DFT results

1. B3Pb3Sc [R3m]: DFT (LDA) (remark: doubtful: it includes the strain energy of another functional's geometry) E_form 0.69 eV atom⁻¹
2. PbS3Si [R3c], under uniaxial strain of +2% in the [0001] direction: WC atomic volume 26.9 Å3/atom
3. Cl6CrV, 2D sheet: DFT (r2SCAN) largest on-site spin moment 2.954 Bohr magnetons
4. BPS4 [I222], +2.4% biaxial strain in the (001) plane: CHGNet 0.3.0+D3(BJ) (machine-learned potential) (remark: doubtful: it relaxed to a cell whose proportions differ from the given one's by over 8%) atomic volume 20.2 Å3/atom [lab value: unstrained BPS4 (I222): volume = 22.15 Å³/atom (diffraction)]
5. SrAl2TiO6 [R32]: SevenNet-l3i5 (machine-learned potential) atomic volume 10.3 Å3/atom
6. GeO4Si [C2], under uniaxial strain of +1.5% in the [100] direction: rSCAN computed minimum vertical band gap 4.971 eV
7. zinc metasilicate [R32]: DFT-PBEsol elastic stiffness constant C33 432.2 GPa, elastic stiffness constant C44 86.68 GPa
8. Al5As2Sb3 [I-4m2], +1.5% equibiaxial strain in (001): SevenNet-l3i5 (machine-learned potential) (remark: without LO-TO splitting) highest optical phonon frequency at Γ 322 cm^-1
9. CoNiPt2Si4 [Pm], under uniaxial strain of -1% in the [001] direction: DFT-PBEsol lattice parameter a 5.330 Å, unit cell dimension b 3.410 Å, c lattice constant 5.781 Å, calculated density 9.800 g/cm3, mean nearest-neighbour distance 2.302 Å, minimum distance from Co to its nearest neighbors 2.262 Å
10. YTeI, sheet: DFT-PBEsol mean nearest-neighbour distance 3.016 Å, thickness t measured between outermost atomic centres 3.559 Å, lattice parameter a 4.288 Å, average distance from the Y site to its 6 nearest neighbors 3.053 Å
11. SSe2TeTi2 [P3m1], external pressure of 8 GPa: DFT (LDA) atomic volume 18.7 Å3/atom
12. AsFe2Ga [P21], -2% equibiaxial strain in (001): MACE-MPA-0 (machine-learned potential) E_strain 6.588 meV/atom, mean in-plane stress σ∥ (positive = tensile) -4.257 GPa
13. alpha-germanium telluride: DFT-PBEsol E_form -0.11 eV atom⁻¹ [lab value: formation enthalpy = -32.64 kJ/mol (298 K)]
14. MgS4Zn3 [P3m1], +2% equibiaxial strain in (0001): MACE-MPA-0+D3(BJ) (machine-learned potential) (remark: without LO-TO splitting) highest optical phonon frequency at Γ 359 cm^-1
15. Ga3P2Sb [P3m1]: DFT-PBEsol calculated density 4.780 g/cm3, mean nearest-neighbour distance 2.396 Å, lattice parameter a 4.001 Å, c lattice constant 9.846 Å, average distance from the Ga site to its 4 nearest neighbors 2.457 Å
16. lanthanum digermanide [P6/mmm]: DFT (LDA) calculated density 6.936 g/cm3, mean nearest-neighbour distance 2.764 Å, lattice parameter a 4.360 Å, c lattice constant 4.133 Å, average distance from the La site to its 12 nearest neighbors 3.257 Å [lab value: LaGe2 (α-ThSi2 type, I41/amd): density = 7.059 g/cm³ (pycnometric)]
17. C5TiW3Zr [R3m], external pressure of 12 GPa: rSCAN N(E) within ~0.2 eV of EF 0.405 states/eV per atom
18. AlLaNbO6Pb [F-43m], +1% equibiaxial strain in (111): vdW-DF-cx N(E) within ~0.2 eV of EF 0.503 states/eV per atom
19. BiCdSbSn [Pmm2], biaxially strained by -3% in the (100) plane, cell otherwise fixed: rev-vdW-DF2 N(E) within ~0.2 eV of EF 0.441 states/eV per atom, mean Fermi velocity ⟨vF⟩ 7.227 10⁵ m/s, mean in-plane stress σ∥ (positive = tensile) -3.243 GPa
20. BST50 [I4mm], -1.2% equibiaxial strain in (001): rigid-ion Morse (force field) (remark: doubtful) atomic volume 12.3 Å3/atom
21. strontium cerate [P3m1]: MACE-MPA-0 (machine-learned potential) lowest optical phonon frequency at Γ (imaginary shown as negative) 101.7 cm^-1
22. Fe4N [P-43m]: DFT (LDA) (remark: doubtful: it includes the strain energy of another functional's geometry) E_form 0.17 eV atom⁻¹ [lab value: formation enthalpy = -11.1 kJ/mol (cubic, 298 K)]
23. AlAsGaSb [P3m1], in the unit cell of GaAlPSb: DFT (r2SCAN) K0 80 GPa
24. GeO8Si3 [Cmmm], +1.5% equibiaxial strain in (010): rigid-ion Morse (force field) atomic volume 8.8 Å3/atom
25. iron [Fm-3m]: rev-vdW-DF2 (remark: doubtful) atomic volume 10.0 Å3/atom [lab value: volume = 11.58 Å³/atom (diffraction)]
26. Li2BiAsO6 [P4/m], at 6 GPa: r2SCAN+rVV10 (remark: doubtful) N(E) within ~0.2 eV of EF 0.052 states/eV per atom
27. MoS4W [P-6m2], -1.5% equibiaxial strain in (0001): PBE+D3(BJ) lattice parameter a 3.103 Å, c lattice constant 12.16 Å, calculated density 6.681 g/cm3, mean nearest-neighbour distance 2.394 Å, minimum distance from Mo to its nearest neighbors 2.390 Å, longest Mo–neighbour distance in the first coordination sphere 2.390 Å
28. InN3Sc2 [P-3m1], in the unit cell of Sc2GaN3: DFT (r2SCAN) directionally averaged hole effective mass (harmonic mean) 0.396 m_e
29. aluminum arsenate [I-4]: DFT-PBEsol G_VRH 17.66 GPa, E_Hill 41.64 GPa, elastic stiffness constant C11 55.02 GPa, elastic stiffness constant C12 -11.48 GPa, elastic stiffness constant C13 16.68 GPa
30. Fe2B [I4/mcm]: DFT-PBEsol N(E) within ~0.2 eV of EF 0.834 states/eV per atom, spin polarization near the Fermi level -11.62 %, largest on-site spin moment 1.683 Bohr magnetons [lab value: ordered moment = 1.9 μB (tetragonal CuAl2-type, for Fe)]
31. Nb3O8Zr [I-42m]: DFT-PBEsol (remark: doubtful: the cell's symmetry or starting geometry may have kept it from a lower structure) mean nearest-neighbour distance 2.013 Å, minimum distance from Nb to its nearest neighbors 1.945 Å, longest Nb–neighbour distance in the first coordination sphere 2.044 Å
32. lead titanate [R3m], in the unit cell of BaTiO3: hybrid DFT (HSE06) computed minimum vertical band gap 3.822 eV